Pt3Ag2Cu (space group P-3m1) was studied in EAM (force field), where its lowest Γ-point phonon frequency excluding acoustic modes (imaginary reported as negative) equals 34.43 cm^-1.

GaSnIO6 (space group P312) was studied in BLYP (remark: doubtful), where its ⟨ε∞⟩ equals 6.053 and its mean long-wavelength refractive index equals 2.460.

VCr2 (space group Fd-3m) was studied in HSE06, where its mean density of states in a window of roughly ±0.2 eV centred on EF equals 0.702 states/eV per atom.

Sc2SiGeSe6 (space group R3) (-4.5% biaxial strain in the (0001) plane, other dimensions held) was studied in HSE06+D3(BJ), where its lowest Γ-point phonon frequency excluding acoustic modes (imaginary reported as negative) equals 96.78 cm^-1.

Within PBEsol, bcc tantalum is found to have a mean density of states in a window of roughly ±0.2 eV centred on EF of 1.326 states/eV per atom, an average electron speed at the Fermi level of 6.073 10⁵ m/s, a free-carrier plasma energy averaged over all directions of 9.123 eV and a direction-averaged ρλ of 4.118 10⁻¹⁶ Ω m². As measured, it has a plasma energy of 7.2 eV (295 K, Drude fit).

Within r2SCAN, rock salt zirconium nitride (space group Fm-3m) (-0.8% biaxial strain in the (110) plane) is found to have a bulk resistivity at room temperature of 14 μΩ·cm. Measurements on unstrained ZrN (fcc, Fm-3m) find a resistivity of 21 μΩ cm.

zinc telluride (ZnTe) (space group P63mc) was studied in r2SCAN, where its formation energy from the elements equals -0.6 eV atom⁻¹. In the lab, ZnTe (F-43m) shows a formation enthalpy of -28.1 kcal/mol (298 K).

AuAl (space group P4/nmm) was studied in r²SCAN+SOC, where its volume per atom equals 17 Å3/atom.

Within SOGGA, VTe2 (space group P-6m2) is found to have a largest local magnetic moment (spin contribution) of 0.932 μB.

Within PBEsol, ordered ZnS0.8Te0.2 (space group R3m) (at 3 GPa) is found to have a lowest Γ-point phonon frequency excluding acoustic modes (imaginary reported as negative) of 32.58 cm^-1.

Within PBEsol, CsTl2TaO4 (space group Cm) is found to have a ⟨ε∞⟩ of 4.143 and a mean long-wavelength refractive index of 2.035.

Within LDA, chromium monoboride (CrB) (space group Cmcm) (+2.25% shear strain between [001] and [010]) is found to have a mean density of states in a window of roughly ±0.2 eV centred on EF of 0.645 states/eV per atom, an average electron speed at the Fermi level of 3.500 10⁵ m/s, a ΔE vs. the undeformed cell of 3.094 meV per atom and a shear stress of 5.543 GPa.

Au3Cu (space group Pmm2) was studied in r²SCAN+rVV10+SOC, where its calculated E_gap equals 0.0 eV. In experiments on Au3Cu (ordered L1_2, Pm-3m), the band gap is 0 eV (metallic, no gap).

Within PET-OMAD-S (machine-learned potential), ZrFeRhGa (space group F-43m) is found to have a volume per atom of 14 Å3/atom.

strontium hafnate (SrHfO3) (space group Cmcm) (-1% biaxial strain in the (001) plane) was studied in PBEsol, where its volume per atom equals 13 Å3/atom.

Within r2SCAN, Y2SSeH2 (space group P-3m1) is found to have a calculated Eg^dir of 2.422 eV.

La2CdCu (space group P4/mmm) was studied in GAM, where its formation energy from the elements equals -0.1 eV atom⁻¹.

tungsten diarsenide (WAs2) (space group P63/mmc) was studied in PBEsol, where its lowest Γ-point phonon frequency excluding acoustic modes (imaginary reported as negative) equals 47.08 cm^-1.

Within rev-vdW-DF2, InGeSbS (space group P3m1) (remark: doubtful: the gap is so narrow that the bands may be inverted) is found to have a reciprocal of the direction-averaged inverse hole effective mass of 0.186 m_e.

calcite CaCO3 (space group R-3c) (at 4 GPa) was studied in MS0, where its volume per atom equals 12 Å3/atom. In the lab, CaCO3 (R-3c) at ambient pressure shows a volume of 12.24 Å³/atom (diffraction).

Within r²SCAN+D3(BJ), YSF (space group Pnma) (-3% biaxial strain in the (001) plane) is found to have a ΔE vs. the undeformed cell of 14.53 meV per atom and an average in-plane normal stress (+ tensile, − compressive) of -4.085 GPa.

Within MACE-MPA-0+D3(BJ) (machine-learned potential), LaY3O6 (space group Cm) is found to have a ΔE_mix vs. C2/m Y2O3 and C2/m La2O3 of 17.46 meV per atom.

Within r2SCAN, scheelite-type zirconium silicate (at 15 GPa) is found to have a lattice constant a of 4.668 Å, a cell length c of 10.28 Å, a theoretical density of 5.434 g/cm^3, an avg. NN distance rNN of 1.712 Å, a min. Zr–1NN distance of 2.121 Å and a longest Zr–X distance (X = first-shell neighbor) of 2.212 Å. As measured, ZrSiO4 (I41/a) at ambient pressure has a = 4.738, c = 10.506 Å. As measured, ZrSiO4 (scheelite type, I41/a) at ambient pressure has a density of 5.19 g/cm³.

BeCuAgSiS4 (space group I-4) was studied in MACE-MPA-0 (machine-learned potential), where its Voigt–Reuss–Hill shear modulus equals 26.38 GPa, its Hill Young's modulus EH equals 70.62 GPa, its frequency of the highest optical mode at Γ in the computed cell equals 500.4 cm^-1, its ΔE_mix vs. I-42m BeCu2SiS4 and I-42m BeAg2SiS4 equals 21.63 meV per atom, its νH equals 0.338 and its longitudinal sound velocity vl (polycrystalline) equals 5.309 km/s.

Sn3As2SeS5 (space group P1) was studied in PBEsol, where its theoretical density equals 4.504 g/cm^3, its avg. NN distance rNN equals 2.456 Å, its lattice constant a equals 6.537 Å, its lattice constant b equals 6.823 Å, its cell length c equals 7.033 Å and its nearest-neighbor distance averaged over S atoms equals 2.287 Å.

Ba3Lu4O9 (space group R32) was studied in SevenNet-l3i5 (machine-learned potential), where its volume per atom equals 16 Å3/atom. Experiment gives Ba3Lu4O9 (R3) a volume of 16.24 Å³/atom (diffraction).

Within r²SCAN+SOC, NiAl (space group P6/mmm) is found to have a mean density of states in a window of roughly ±0.2 eV centred on EF of 0.357 states/eV per atom.

Sr3Ca3CoCu2Al3 (space group Cm) was studied in PBEsol, where its bulk modulus B equals 25 GPa.

Within PBEsol, Cu2InBS4 (space group I-4) is found to have a formation energy from the elements of -0.4 eV atom⁻¹.

Ba2Mn2Ni2SbAs3 (space group C2) was studied in SevenNet-l3i5 (machine-learned potential), where its elastic-constant Debye temperature TD equals 188.8 K.

Within SevenNet-0 (machine-learned potential), BiTeO (space group I4/mmm) (remark: doubtful: it relaxed to a cell whose proportions differ from the given one's by over 8%; without LO-TO splitting) is found to have a highest optical phonon frequency at Γ of 342 cm^-1.

Zr2CoNi (space group P21/m) was studied in SCAN+rVV10, where its mean density of states in a window of roughly ±0.2 eV centred on EF equals 0.812 states/eV per atom.